First-principles data

DFT-PBE predicts that Ta₃Mo₃N₄ (P4mm) (uniaxially strained by +0.5% along [110]) has a lattice constant a of 3.050 Å, a lattice constant c of 12.63 Å, a density of 12.53 g/cm³, a mean distance to the nearest neighbour of 2.175 Å, a shortest distance from N to its first shell of neighbours of 2.132 Å and a longest distance from N to its first shell of neighbours of 2.272 Å.
PBE+U gives Fe₂NiAs₂O₈ (P2₁/c) a lattice constant a of 6.166 Å, a lattice constant b of 4.953 Å, a lattice constant c of 10.83 Å and a β of the conventional cell of 91.70 °.
DFT-r2SCAN gives PbHfO2S (P4/mmm) a lattice constant a of 4.100 Å, a lattice constant c of 5.144 Å, a density of 8.637 g/cm³ and a mean distance to the nearest neighbour of 2.324 Å.
PBE+D3(BJ) gives W2MoS3Se3 (Cm) (+0.8% biaxial strain in the (001) plane) a lattice constant a of 12.69 Å, a lattice constant b of 3.244 Å, a lattice constant c of 9.715 Å, a density of 7.796 g/cm³, a mean distance to the nearest neighbour of 2.445 Å and a shortest distance from Se to its first shell of neighbours of 2.531 Å.
When TiSi (Pnma) is measured, a = 6.55, b = 3.64, c = 4.99 Å (published cell of synthetic TiSi, on the paper's own axes). When unstrained TiSi (orthorhombic, Pnma) is measured, the density is 4.34 g/cm³ (printed as specific gravity). DFT (LDA) predicts that B27 TiSi (uniaxially strained by -1.2% along [100]) has a lattice constant a of 6.333 Å, a lattice constant b of 3.612 Å, a lattice constant c of 4.941 Å, a density of 4.463 g/cm³, a mean distance to the nearest neighbour of 2.454 Å and a shortest distance from Ti to its first shell of neighbours of 2.527 Å.
DFT-PBE predicts that AuSn₈Sb (C222) ((001) in-plane biaxial strain of +0.75%) has a lattice constant a of 6.718 Å, a lattice constant b of 12.60 Å, a lattice constant c of 6.738 Å, a density of 7.384 g/cm³, a mean distance to the nearest neighbour of 2.956 Å and a shortest distance from Au to its first shell of neighbours of 2.929 Å.
DFT-PBEsol predicts that Li₂FeP₂S₆ (P312) ((0001) in-plane biaxial strain of +0.5%) has a lattice constant a of 5.973 Å, a lattice constant c of 6.462 Å, a density of 2.695 g/cm³, a mean distance to the nearest neighbour of 2.191 Å, a shortest distance from Li to its first shell of neighbours of 2.599 Å and a longest distance from Li to its first shell of neighbours of 2.654 Å.
DFT-PBE gives Mg2Sn2As3 (R3m) (-2% biaxial strain in the (10-10) plane) a lattice constant a of 4.081 Å, a lattice constant c of 34.66 Å, a density of 5.183 g/cm³, a mean distance to the nearest neighbour of 2.730 Å, a shortest distance from Mg to its first shell of neighbours of 2.636 Å and a longest distance from Mg to its first shell of neighbours of 2.944 Å.
DFT-PBEsol predicts that GeSi₂ (P3̄m1) has a lattice constant a of 3.901 Å, a lattice constant c of 9.561 Å, a density of 3.396 g/cm³ and a mean distance to the nearest neighbour of 2.380 Å.
DFT-PBEsol predicts that RbKAs₂F₁₂ (P1̄) ((001) in-plane biaxial strain of +1.6%) has a lattice constant a of 5.080 Å, a lattice constant b of 5.083 Å, a lattice constant c of 9.939 Å, a density of 3.364 g/cm³, a mean distance to the nearest neighbour of 1.905 Å and a shortest distance from As to its first shell of neighbours of 1.752 Å.
DFT-PBE gives Na2BaMgPNO8 (P3) a lattice constant a of 5.207 Å, a lattice constant c of 7.300 Å, a density of 3.688 g/cm³, a mean distance to the nearest neighbour of 1.734 Å, a shortest distance from N to its first shell of neighbours of 1.322 Å and a longest distance from N to its first shell of neighbours of 1.434 Å.
r²SCAN+rVV10 gives ZnGeS2 (P4/nmm) (at 2 GPa) a lattice constant a of 4.576 Å, a lattice constant c of 8.135 Å, a density of 3.940 g/cm³, a mean distance to the nearest neighbour of 2.424 Å and a mean distance from the Ge site to its 5 nearest neighbours of 2.475 Å.
rev-vdW-DF2 predicts that SnPtSe4 (P2/c) (-0.8% uniaxial strain along [010]) has a lattice constant a of 5.867 Å, a lattice constant b of 7.579 Å, a lattice constant c of 6.554 Å, a density of 7.213 g/cm³, a mean distance to the nearest neighbour of 2.565 Å and a shortest distance from Sn to its first shell of neighbours of 2.715 Å.
DFT-PBEsol predicts that K₂HI (P4/mmm) (external pressure of 1 GPa) has a lattice constant a of 3.850 Å, a lattice constant c of 7.647 Å, a density of 3.020 g/cm³, a mean distance to the nearest neighbour of 3.262 Å and a mean distance from the K site to its 9 nearest neighbours of 3.332 Å.
r²SCAN+D3(BJ) gives Mo₃SnS₈ (P6̄m2) ((0001) in-plane biaxial strain of +1%) a lattice constant a of 3.307 Å, a lattice constant c of 24.40 Å, a density of 4.765 g/cm³, a mean distance to the nearest neighbour of 2.455 Å, a shortest distance from Sn to its first shell of neighbours of 2.515 Å and a longest distance from Sn to its first shell of neighbours of 2.515 Å.
DFT-r2SCAN gives KSnI2Br (Amm2) (at 3 GPa) a lattice constant a of 5.733 Å, a lattice constant b of 11.97 Å, a lattice constant c of 11.58 Å, a density of 4.107 g/cm³, a mean distance to the nearest neighbour of 2.996 Å and a shortest distance from Br to its first shell of neighbours of 2.787 Å.
Experiment gives unstrained SiO2 (quartz, P3121) a = 4.903, c = 5.393 Å. Experiment gives unstrained SiO2 (α-quartz, P3121) a density of 2.648 g/cm³. DFT-PBEsol predicts that alpha-quartz SiO₂ ((0001) in-plane biaxial strain of +0.5%) has a lattice constant a of 4.972 Å, a lattice constant c of 5.438 Å, a density of 2.571 g/cm³, a mean distance to the nearest neighbour of 1.621 Å, a shortest distance from Si to its first shell of neighbours of 1.621 Å and a longest distance from Si to its first shell of neighbours of 1.624 Å.
DFT-PBEsol predicts that Ga₃AlO₆ (R3) has a lattice constant a of 4.948 Å, a lattice constant c of 13.34 Å, a density of 5.849 g/cm³, a mean distance to the nearest neighbour of 1.908 Å, a shortest distance from Ga to its first shell of neighbours of 1.922 Å and a longest distance from Ga to its first shell of neighbours of 2.100 Å.
When NaSn2As2 (R-3m) is measured, a = 4.006, c = 27.581 Å (diffraction). DFT-PBEsol gives NaSn₂As₂ (R3̄m) a lattice constant a of 4.004 Å, a lattice constant c of 27.52 Å, a density of 5.350 g/cm³, a mean distance to the nearest neighbour of 2.764 Å, a shortest distance from Na to its first shell of neighbours of 3.076 Å and a longest distance from Na to its first shell of neighbours of 3.076 Å.
Measurements on Mg2Sn (Fm-3m) at ambient pressure find a density of 3.592 g/cm³. Measurements on Mg2Sn (antifluorite, Fm-3m) at ambient pressure find a = 6.75 Å. DFT-r2SCAN gives antifluorite Mg₂Sn (external pressure of 8 GPa) a lattice constant a of 6.462 Å, a density of 4.119 g/cm³, a mean distance to the nearest neighbour of 2.798 Å, a shortest distance from Sn to its first shell of neighbours of 2.798 Å, a longest distance from Sn to its first shell of neighbours of 2.798 Å and a change in volume of -12.27 %.
DFT-r2SCAN predicts that Ba₂SnTiO₆ (Amm2) has a lattice constant a of 8.082 Å, a lattice constant b of 5.797 Å, a lattice constant c of 5.819 Å, a density of 6.544 g/cm³ and a mean distance to the nearest neighbour of 2.131 Å.
DFT-PBE predicts that TaNbN₂ (Pmmn) (external pressure of 2.5 GPa) has a lattice constant a of 3.088 Å, a lattice constant b of 4.354 Å, a lattice constant c of 6.376 Å, a density of 11.69 g/cm³, a mean distance to the nearest neighbour of 2.192 Å and a shortest distance from Nb to its first shell of neighbours of 2.194 Å.
In the lab, ZrO2 (P42/nmc) shows a = 5.11 Å (tetragonal, face-centred fluorite-type cell) and a density of 5.86 g/cm³ (tetragonal). DFT-PBE predicts that t-ZrO₂ has a lattice constant a of 3.611 Å, a lattice constant c of 5.266 Å, a density of 5.960 g/cm³, a mean distance to the nearest neighbour of 2.072 Å, a shortest distance from Zr to its first shell of neighbours of 2.072 Å and a longest distance from Zr to its first shell of neighbours of 2.072 Å.
DFT-r2SCAN gives Cu₁₅Al₄ (P4/mmm) ((001) in-plane biaxial strain of -3%) a lattice constant a of 3.514 Å, a lattice constant c of 18.54 Å, a density of 7.698 g/cm³, a mean distance to the nearest neighbour of 2.469 Å, a shortest distance from Cu to its first shell of neighbours of 2.425 Å and a longest distance from Cu to its first shell of neighbours of 2.601 Å.